Computed values

Ba2Sr3O5 [P-3m1] by DFT (r2SCAN) => V/N 18.8 A^3/atom
VMoF8 [Amm2] by r2SCAN+U+rVV10 => V/N 17.3 A^3/atom
Cs3Ag3Bi2 [C2/m] by DFT (r2SCAN) => V/N 41.6 A^3/atom
lead(II) fluoride (PbF2) [P63/mmc] by DFT (r2SCAN) => V/N 14.9 A^3/atom; vs observed: PbF2 (Fm-3m): volume = 17.46 Å³/atom (diffraction)
orthorhombic zirconium(IV) nitride by DFT (r2SCAN) => V/N 12.8 A^3/atom; vs observed: Zr3N4 (I-43d): volume = 10.94 Å³/atom (diffraction)
V3Sb4 [Fmmm] by r2SCAN+rVV10 => V/N 22.6 A^3/atom
Ca4SnBi4 [Pc] by DFT (r2SCAN) => V/N 33.7 A^3/atom
ZrSi2S6 [P21/c] by r2SCAN+rVV10 => V/N 23.2 A^3/atom
AlB8 [P-3m1] by DFT (r2SCAN) => V/N 7.9 A^3/atom
Cu4MgO3 [P2/c] by DFT (r2SCAN) => V/N 12.0 A^3/atom
Fr4SnTe4 [P-421c] by r2SCAN+rVV10 => V/N 53.3 A^3/atom
Co3NiPt4 [P4/mmm] by DFT (r2SCAN) => V/N 13.3 A^3/atom